First-principles data

PbHg3SSe3 in P3m1, no. 156, ε_biax = -4.5% in the (0001) plane by PBE0 (remark: doubtful) → calculated bandgap energy 1.24 eV
TaO2 in P21/c, no. 14 by PBEsol → calculated bandgap energy 0.00 eV; vs experiment: TaO2 (P42/mnm): band gap 0.3 eV (film, spectroscopic ellipsometry)
ScTaO4 in Pnc2, no. 30 by HSE06 → calculated bandgap energy 5.22 eV
InAlPAs in R3m, no. 160 by rSCAN → calculated bandgap energy 1.21 eV
Hf3Ta3Si4 in Amm2, no. 38 by MS1 → calculated bandgap energy 0.00 eV
MoRuCoAl in Pmmm, no. 47, same cell size and shape as TaRuCoAl by r2SCAN → calculated bandgap energy 0.00 eV
LiAgTlAlS4 in I-4, no. 82 by HSEsol → calculated bandgap energy 2.18 eV
MgBePbGeAs4 in C2 by SOGGA11-X (remark: doubtful) → calculated bandgap energy 2.28 eV
Ag3HfF7 in Cm, no. 8, +2.4% [100] uniaxial strain, lateral dimensions fixed by HSE06 → calculated bandgap energy 3.54 eV
Hf3Te2 in I4/mmm, +2.25% uniaxial strain along [100] by HSE06+D3(BJ) → calculated bandgap energy 0.00 eV
WOs3 in Pmmn by HSE06 → calculated bandgap energy 0.00 eV
InGa6P4Sb3 in Cm, no. 8, +1.5% [010] uniaxial strain, lateral dimensions fixed by r2SCANh → calculated bandgap energy 0.82 eV
Mg2GeSiO6 in Cc, no. 9 by PBE0@PBE → calculated bandgap energy 6.12 eV
L12 TiAl3 in Pm-3m, no. 221, ε_biax = +0.75% in the (001) plane by LDA → calculated bandgap energy 0.00 eV; vs experiment: unstrained TiAl3 (phase not stated): band gap 0 eV (metallic, no gap)
K2GeF6 in P-3m1, +1.2% biaxial strain in the (0001) plane by HSE06@PBE → calculated bandgap energy 8.40 eV
PrSeCl in P4/nmm, no. 129 by PBEsol+SOC → calculated bandgap energy 0.00 eV